Zn2SnGeO6 (R3, #146)
functional: r2SCAN meta-GGA
calculated smallest direct gap: 1.727 eV

BaSb2O6 (P-31m), +1.2% biaxial strain in the (0001) plane
functional: r2SCAN meta-GGA
lowest optical phonon at the zone centre (negative if imaginary): 91.19 cm⁻¹

Zn7S4Se3 (R3m, #160), R3m order with 29% unlike pairs
functional: DFT (PBEsol)
energy of formation: -0.74 eV per atom

GaAlAs2 (C222, #21)
functional: HSE06@PBE
calculated band gap: 1.66 eV

SnAs (Fm-3m), on the lattice of SnP
functional: DFT (PBE)
bulk modulus: 105 GPa

HfTiN2 (P4/mmm), +4.5% shear strain between [110] and [001]
functional: DFT (PBE)
density of states within about 0.4 eV of the Fermi level: 0.382 states/eV per atom
energy relative to the unstrained cell: 9.700 meV/atom
shear stress: 6.237 GPa

CoNi3Si8 (Pmmm, #47), +3.38% shear strain between [001] and [100]
functional: GFN1-xTB (tight binding)
energy relative to the unstrained cell: 0.182 meV/atom
shear stress: 0.224 GPa

tetragonal PbTiO3 (P4mm, #99), +1.6% uniaxial strain along [110]
functional: DFT (PBEsol)
remark: doubtful
mean electron mass: 0.79 electron masses

rock salt PbTe (Fm-3m, #225), +1% biaxial strain in the (001) plane
functional: GFN1-xTB (tight binding)
volume: 30.8 Å³ per atom
lab value: unstrained PbTe (Fm-3m): volume = 29.18 Å³/atom (diffraction)

HfGeSi2O8 (I-4m2), on the lattice of HfSnSi2O8
functional: r2SCAN0
calculated band gap: 3.36 eV

beta-BeO, -2% biaxial strain in the (001) plane
functional: Tersoff (force field)
volume: 7.7 Å³ per atom
lab value: unstrained BeO (P42/mnm): volume = 6.97 Å³/atom (diffraction)

B3N2Sb (C2/m)
functional: DFT-LDA
energy of formation: -0.60 eV per atom

In3NPAs (Imm2, #44)
functional: r2SCAN meta-GGA
lattice constant a: 4.025 Å
lattice constant b: 4.029 Å
lattice constant c: 16.80 Å
density: 5.662 g/cm³
mean distance to the nearest neighbour: 2.408 Å

YLuRu6C4 (P6/mmm, #191), +1.5% biaxial strain in the (0001) plane
functional: r2SCAN meta-GGA
density of states within about 0.4 eV of the Fermi level: 0.408 states/eV per atom
energy relative to the unstrained cell: 8.956 meV/atom
mean in-plane stress, positive in tension: 7.620 GPa

alpha-B, +1.5% uniaxial strain along [1-100]
functional: DFT-LDA
lowest optical phonon at the zone centre (negative if imaginary): 497.2 cm⁻¹

MgHgZnTe3 (Cm)
functional: AM05
remark: doubtful: it includes the strain energy of another functional's geometry
energy of formation: -0.44 eV per atom

CaCdSn2 (P4/mmm)
functional: DFT (PBE)
density: 6.157 g/cm³
mean distance to the nearest neighbour: 3.317 Å
lattice constant a: 4.784 Å
lattice constant c: 4.595 Å
mean distance from the Cd site to its 12 nearest neighbours: 3.339 Å

LaAgOSe (P3m1, #156)
functional: DFT (PBE)
remark: without LO-TO splitting
top optical phonon: 282 cm⁻¹

Ge2SSe (P4/mmm, #123)
functional: DFT (PBE)
remark: doubtful: it includes the strain energy of another functional's geometry
energy of formation: -0.18 eV per atom

Ge2Sb2Se5 (Cm, #8)
functional: HSE06 hybrid DFT
calculated smallest direct gap: 0.397 eV

WO2, isolated sheet
functional: DFT (PBEsol)
electron affinity: 4.91 eV

Sb4S3Se3, sheet, -1% biaxial strain in its plane
functional: DFT (PBE)
remark: doubtful
longest distance from Sb to its first shell of neighbours: 3.243 Å

TlInS2 (R-3m)
functional: RPBE
volume: 25.9 Å³ per atom
lab value: volume = 23.39 Å³/atom (diffraction)

zinc-blende AlP (F-43m), on the lattice of GaP
functional: TASK
hole mass (harmonic mean over directions): 0.385 m_e